Fe₂AsI (P4mm, #99) by PBE+D3(BJ) => volume 19 Å³/atom
Ga2AsSb (R3m) by PET-MAD-S 1.6 (machine-learned potential) => volume 26 Å³/atom
monoclinic Nb6C5 (C2/m) by PET-OMAD-S (machine-learned potential) => volume 12 Å³/atom; vs measured: volume 12.00 Å³/atom (diffraction)
GaAl₅PSb₄As (Pm, #6) by GGA-PBE => volume 27 Å³/atom
ordered Cd₀.₅Zn₀.₅O (P3m1, #156) by GGA-PBEsol => volume 14 Å³/atom
ordered YSc₀.₅Al₀.₅N₂ (Cm, #8) by GGA-PBEsol => volume 15 Å³/atom
tetragonal gamma-LiAlO₂ by GGA-PBEsol => volume 10 Å³/atom; vs measured: volume 10.52 Å³/atom (diffraction)
CuAu-ordered InGaP2 (P-4m2) by PBE+D3(BJ) => volume 23 Å³/atom
ordered LiTa₀.₅Nb₀.₅O₃ (R3, #146) by WC => volume 11 Å³/atom
antifluorite Li₂S by PET-OMat-S+D3(BJ) (machine-learned potential) => volume 14 Å³/atom; vs measured: volume 15.62 Å³/atom (diffraction)
Ag₅Bi (R32, #155) by DFT-LDA => volume 18 Å³/atom
ordered Sn₀.₂₅Ge₀.₂₅Si₀.₅O₂ (Imm2, #44) by r²SCAN => volume 9 Å³/atom
Tl₃Ag (Fm3̄m, #225) by PBE+D3(BJ) => volume 26 Å³/atom
orthorhombic SrSnO3 (Pnma) by GGA-PBE => volume 14 Å³/atom; vs measured: volume 13.13 Å³/atom (diffraction)
W₆C₅ (C2/m, #12) by GGA-PBEsol => volume 11 Å³/atom
AlGa3N4 (Pm-3m) by GGA-PBEsol => volume 9 Å³/atom
Y₄O₃S₃ (Pm, #6) by MACE-MPA-0 (machine-learned potential) => volume 20 Å³/atom
dhcp Co by GGA-PBEsol => volume 10 Å³/atom; vs measured: Co (Fm-3m): volume 11.17 Å³/atom (diffraction)
In₂GaSb₃ (Imm2, #44) by PW91 => volume 35 Å³/atom
ordered In₀.₇₅Ga₀.₂₅P (P4̄3m, #215) by GGA-PBE => volume 25 Å³/atom
In₃PAs₂ (C2, #5) by DFT-LDA => volume 26 Å³/atom
AuIn₂Sn₂ (C2/m, #12) by GGA-PBE => volume 26 Å³/atom
Cs₃Rb₃Cl₃I₂Br (Cmm2, #35) by GGA-PBEsol => volume 36 Å³/atom
Ni₂Cu₂Al₃ (C2/m, #12) by MACE-MPA-0 (machine-learned potential) => volume 12 Å³/atom
MgSn₃O₄ (Pmm2, #25) by PBE+D3(BJ) => volume 17 Å³/atom
1T-PtS2 (P-3m1) by r2SCAN+D3(BJ) => volume 19 Å³/atom; vs measured: volume 18.26 Å³/atom (diffraction)
hexagonal Rb₃Sb (P6₃/mmc, #194) by PET-OMAD-S (machine-learned potential) => volume 47 Å³/atom
Cs2SnI6 (Fm-3m) by GGA-PBEsol => volume 43 Å³/atom; vs measured: volume 43.67 Å³/atom (293 K, diffraction)
AuGaSeTe (R3m) by GGA-PBEsol => volume 27 Å³/atom
InAlSb2 (C2) by PET-OMat-S+D3(BJ) (machine-learned potential) => volume 32 Å³/atom
L12 Pt₃Mn (Pm3̄m, #221) by PET-OMat-S (machine-learned potential) => volume 15 Å³/atom; vs measured: volume 14.83 Å³/atom (diffraction)
CuAg3SO (R3m) by MACE-MPA-0 (machine-learned potential) => volume 21 Å³/atom